First-principles data

[LDA] ZnPbF6 (space group No. 148): volume = 12.5 Å³/atom [experiment: volume 13.86 Å³/atom (diffraction)]
[r2SCAN+D3(BJ)] Sc2WN4 (space group No. 70): volume = 12.8 Å³/atom
[r2SCAN] MgAgZn2 (space group P4/mmm): volume = 16.2 Å³/atom
[LDA] AlBN2 (space group No. 160): volume = 8.0 Å³/atom